According to HSE12s, Ta5Te4 (space group I4/m) has a computed band gap of 0.00 eV. At the HSE06 level, a film with its surfaces parallel to the (10-10) planes of MgPd3Cu2 (~7 Å thick ({211} of the parent cubic lattice), outermost Cu replaced by Ag) shows a computed band gap of 0.00 eV. At the HSE06 level, the (100) surface of WAl (space group P4/nmm) (13.0 Å film) shows a computed band gap of 0.00 eV. According to HSE06, TaPt2Pd(100) (space group Pmmn) (13.6 Å thick layer) has a computed band gap of 0.00 eV. At the LDA level, MnAlB(010) (space group C2/m) (7.3 Å thick layer) shows a computed band gap of 0.00 eV. According to HSE06, LaPdAuSn2 (space group P21/m) has a computed band gap of 0.00 eV. At the HSE06 level, the (110) surface of TiGeO4 (space group C2/m) (3.5 Å film) shows a computed band gap of 4.77 eV. According to HSEsol, Fe4Co3 (space group R-3m) has a computed band gap of 0.00 eV. At the r²SCAN level, PbCd3Se4 (space group Cm) shows a computed band gap of 1.31 eV. At the HISS level, Ga2AlBAs4(010) (space group Cm) (7.7 Å thick layer) shows a computed band gap of 1.69 eV. According to HSE06, Tl4InI5(010) (space group Immm) (10.3 Å thick layer) has a computed band gap of 2.84 eV. At the HSE06 level, Gd2SCl4(001) (space group C2/c) (3.4 Å thick layer) shows a computed band gap of 3.46 eV. At the rMS-RPBEl level, the (100) surface of SnGe4C (space group I-4m2) (7.6 Å film, hydrogen-capped) shows a computed band gap of 0.00 eV. At the PBEsol level, CeH2P2O6 (space group P-3m1) shows a computed band gap of 1.62 eV. At the HSE06 level, InAlBi2(110) (space group I-42d) (4.6 Å thick layer) shows a computed band gap of 1.38 eV. According to r²SCAN, a (0001) film of Al (about 14 Å thick, with Ti for the outermost Al) has a computed band gap of 0.00 eV. According to HSE06, the (100) surface of Mg7Sn (space group I4/mmm) (8.9 Å film) has a computed band gap of 0.00 eV. According to HSE06, GeSe2 (space group P41212) has a computed band gap of 2.07 eV. As measured, GeSe2 (P21/c) has a band gap of 2.74 eV (at an unstated temperature). According to HISS, NiBi3 (space group Pnma) has a computed band gap of 0.00 eV. In experiments on it, the band gap is 0 eV (orthorhombic, a metal, no gap). According to BLYP, SrAu2SnS4 (space group I222) has a computed band gap of 0.80 eV. At the HSE06 level, SrCaNI(11-20) (space group R-3m) (3.9 Å thick layer) shows a computed band gap of 2.00 eV. According to HSEsol, Ru2Ir3Zn(110) (space group P4/mmm) (5.7 Å thick layer) has a computed band gap of 0.00 eV. At the HSE06 level, KCN(001) (space group Pmmn) (5.3 Å thick layer) shows a computed band gap of 6.56 eV. According to r2SCAN+D3(BJ), a 2D sheet of NbFeSe2 (space group P21/c) (1L nanosheet) has a computed band gap of 0.00 eV.